Simulation summary

ZrSrSbAsO₈ (Cm, no. 8)
functional: r2SCAN+rVV10
remark: doubtful
harmonic mean of the directional hole effective masses: 4.153 m₀

Ru₄VSi₃ (P4/mmm, no. 123)
functional: DFT-r2SCAN
mean density of states in a window of roughly ±0.4 eV centred on EF: 0.377 states/eV per atom
near-EF spin polarization: 72.14 %
maximum site-projected spin moment: 1.141 μB

AcCN₂F(010) surface (P2₁/m, no. 11), thickness t = 12.3 Å
functional: HISS
remark: doubtful: it includes the strain energy of another functional's geometry
specific surface energy: 0.72 J m-2

Sr2CuCrO3S (P4/nmm), Ni substituting for Cu, 25% Ni
functional: DFT-r2SCAN
net spin magnetic moment per cell: 13 μB
maximum site-projected spin moment: 2.440 μB

Cu₃La₂Ge (Fmmm, no. 69), neutral copper vacancy (V_Cu) (site 2 of 2), 36-atom supercell, elemental reference states
functional: DFT-PBEsol
formation enthalpy: 0.89 eV

Ba2PI (R-3m)
functional: HSE12+SOC
theoretical bandgap: 2.20 eV

TiPd6In (P4/mmm), Mn substituting for Ti, 1 in 4
functional: r2SCAN+rVV10
substitution energy: 1.57 eV

TaHf₄N₄ (I4/m, no. 87)
functional: MACE-MPA-0 (machine-learned potential)
remark: without LO-TO splitting
maximum zone-center phonon frequency (no LO-TO splitting): 490 cm^-1

MgSc2Se4 (P-42m)
functional: SevenNet-0 (machine-learned potential)
ΔEf: -1.39 eV per atom

CdPb₄Te₅(100) surface (C2/m, no. 12), thickness t = 3.9 Å
functional: vdW-DF
remark: doubtful: it includes the strain energy of another functional's geometry
specific surface energy: 0.38 J m-2

Ni₃Pd (R3̄m, no. 166)
functional: vdW-DF2
magnetic moment: 0.52 μB/atom
experiment: Ni0.75Pd0.25 (alloy, Fm-3m): saturation moment per atom 0.59 μB

GaCoY (P6̄2m, no. 189)
functional: HSE12s
mean density of states in a window of roughly ±0.2 eV centred on EF: 0.584 states/eV per atom

AlZnNi₄Zr₂(101̄0) surface (P3̄m1, no. 164), thickness t = 10.5 Å
functional: DFT-r2SCAN
WF: 3.71 eV

Ir2CoZn, (100) film, about 9 Å thick
functional: DFT-HSE06
theoretical bandgap: 0.00 eV

Ru4Ir4Ni (I4/mmm), (001) surface, 5.6 Å film
functional: DFT-r2SCAN
WF: 5.12 eV

MgY3Ir2RhZn2 (Amm2), (010) surface, 6.2 Å film
functional: DFT-PBEsol
specific surface energy: 1.64 J m-2

HfPt2S2Se4 (P3m1)
functional: HSE06+D3(BJ)
theoretical widest band gap in the vicinity of the Fermi level: 0.706 eV
theoretical energy separation between the highest filled and lowest empty states: 0.706 eV

Ag₂SiTe₃ (Cmc2₁, no. 36)
functional: HSE12s
electron effective mass: 0.16 m₀

AlPd₃Sc₂(101̄0) surface (P3̄m1, no. 164), thickness t = 3.9 Å
functional: DFT-PBEsol
WF: 3.73 eV

LiBa2CuP2 (P-6m2)
functional: DFT-PBEsol
bulk modulus: 54 GPa

SnBa₄GeP₄ (P2₁, no. 4)
functional: r2SCAN0
theoretical bandgap: 1.55 eV

Sn₃Pd₂Y₃(101̄0) surface (P6̄2m, no. 189), thickness t = 6.5 Å
functional: DFT-r2SCAN
⟨dNN⟩: 2.830 Å
extent of the slab's atomic coordinates along the surface normal: 4.876 Å
shortest interatomic distance d_min: 2.738 Å

Sn₃PbTe₄ (Cmmm, no. 65), arsenic dopant on a tellurium site (As_Te) (next to 2 Pb and 4 Sn), substituted fraction x = 1/16
functional: DFT-r2SCAN
substitution energy: 0.80 eV

SnAl₆ZnN₈ (P4̄2m, no. 111), lead dopant on an aluminum site (Pb_Al) (site 3 of 3), substituted fraction x = 1/12
functional: DFT-PBEsol
remark: doubtful
net spin magnetic moment per cell: 0.109 μB
maximum site-projected spin moment: 0.016 μB